DFT results

Crystal & Space group & Case & measured & Method & Remark & Mean atomic volume [Å³/atom] \\
\hline
orthorhombic OsB2 & Pmmn & - & volume = 9.18 Å³/atom (diffraction) & MS2 & - & 9.0 \\
chalcopyrite zinc tin phosphide & - & on the r2SCAN structure & - & AFQMC & in a supercell of 8 atoms, carried to the infinite crystal by the RPA & 22.4 \\
Ba2ZnV2O8 & P21/c, No. 14 & - & volume = 15.12 Å³/atom (diffraction) & r2SCAN+D3 & - & 15.0 \\
CsCl-type CsAu & Pm-3m & - & volume = 38.60 Å³/atom (293 K, diffraction) & HSE06 hybrid DFT & - & 42.1 \\
SmPd2Al3 & P6/mmm, No. 191 & - & volume = 17.76 Å³/atom (diffraction) & SCAN & - & 17.5 \\
CsCu2I3 & Cmcm & - & volume = 34.94 Å³/atom (diffraction) & revPBE+D3 & - & 33.4 \\
LiYbW2O8 & P2/c & - & volume = 11.82 Å³/atom (diffraction) & r2SCAN+D3 & - & 11.8 \\
A15 Cr3Ga & Pm-3n & - & volume = 12.58 Å³/atom (diffraction) & vdW-DF-cx & - & 11.7 \\
cristobalite-type BPO4 & I-4 & - & volume = 10.38 Å³/atom (diffraction) & revPBE & - & 11.3 \\
portlandite (calcium hydroxide) & - & - & volume = 10.96 Å³/atom (diffraction) & rev-vdW-DF2 & - & 10.7 \\
cubic rubidium borohydride & F-43m, No. 216 & - & - & MS2 & - & 13.8 \\
Na2Zn3(SeO3)4 & C2/c & - & volume = 14.16 Å³/atom (293 K, diffraction) & HSE06 hybrid DFT & - & 14.8 \\